Computed values

According to DFT-r2SCAN, niobium arsenide [I4_1md] has a mean atomic volume of 17.6 A^3/atom. In the lab, NbAs (I41md) shows a volume of 17.39 Å³/atom (diffraction).
According to DFT-r2SCAN, GaGe3N5 [Pm] has a mean atomic volume of 12.1 A^3/atom.
At the DFT-r2SCAN level, CsK2Sb [Fm-3m] shows a mean atomic volume of 40.3 A^3/atom.
At the r2SCAN+rVV10 level, Hg2Te [Imm2] shows a mean atomic volume of 32.7 A^3/atom.
According to DFT-r2SCAN, ordered Th5Hf2.5Ti0.5O16 [P2] has a mean atomic volume of 13.8 A^3/atom.
According to DFT-r2SCAN, GaGeSi2N5 [Cm] has a mean atomic volume of 11.5 A^3/atom.
At the DFT-r2SCAN level, Sc3WN5 [C2/c] shows a mean atomic volume of 11.7 A^3/atom.
According to r2SCAN+rVV10, CdOI2 [P3] has a mean atomic volume of 30.6 A^3/atom.
At the r2SCAN+U+rVV10 level, TiIrF5 [P-1] shows a mean atomic volume of 12.4 A^3/atom.
According to DFT-r2SCAN, CaTiRhAgBi3 [P4/nmm] has a mean atomic volume of 24.7 A^3/atom.
According to r2SCAN+U+rVV10, Fe18O25(OH)4 [C2] has a mean atomic volume of 10.1 A^3/atom.
At the r2SCAN+rVV10 level, Mg2SnPBr3 [P-3m1] shows a mean atomic volume of 27.1 A^3/atom.
At the r2SCAN+U level, CaSmNiFeO6 [Pc] shows a mean atomic volume of 10.9 A^3/atom.
At the r2SCAN+rVV10 level, B2As [C2/m] shows a mean atomic volume of 12.7 A^3/atom.
According to DFT-r2SCAN, BaCu3SbO5 [Immm] has a mean atomic volume of 16.1 A^3/atom.
According to DFT-r2SCAN, Cu3TaO4 [R-3] has a mean atomic volume of 12.5 A^3/atom.
At the DFT-r2SCAN level, VMoN2 [P6_3/mmc] (spin-restricted) shows a mean atomic volume of 9.2 A^3/atom.
According to DFT-r2SCAN, Ca2CoFe2N3 [Pccn] has a mean atomic volume of 14.3 A^3/atom.
According to r2SCAN+U, iron(III) oxide [C2/m] has a mean atomic volume of 11.1 A^3/atom. Experimentally, Fe2O3 (R-3c) has a volume of 10.06 Å³/atom (diffraction).
According to DFT-r2SCAN, magnesium fluoride [Pn-3m] has a mean atomic volume of 13.4 A^3/atom. As measured, MgF2 (P42/mnm) has a volume of 10.88 Å³/atom (diffraction).
At the r2SCAN+rVV10 level, KTlGe2Te3 [P2_13] shows a mean atomic volume of 32.7 A^3/atom.
At the DFT-r2SCAN level, barium ferrite [P6_3mc] shows a mean atomic volume of 10.8 A^3/atom. When BaFe12O19 (P63/mmc) is measured, the volume is 10.55 Å³/atom (diffraction).
At the r2SCAN+rVV10 level, Cs2HgTe [Fm-3m] shows a mean atomic volume of 43.4 A^3/atom.
At the r2SCAN+rVV10 level, TbInZrS5 [Pnma] shows a mean atomic volume of 24.1 A^3/atom.